[DFT-HSE06] CsCl-type CsI (Pm-3m): calculated smallest direct gap = 4.81 eV, crystal density = 4.30 g/cm^3, energy above the lowest-energy combination of other phases = 27 meV atom⁻¹ [lab value: band gap 6.4 eV, density 4.51 g/cm³ (cubic, 298 K)]
[r2SCAN+rVV10] BaZnGeF6 (P21/m): calculated smallest direct gap = 4.34 eV
[DFT-HSE06] Ag2PbCdS4 (Pc): calculated smallest direct gap = 0.60 eV
[DFT-HSE06] RhI3 (rhodium(III) iodide) (C2/m): calculated smallest direct gap = 2.01 eV [lab value: optical gap 1.2 eV (powder)]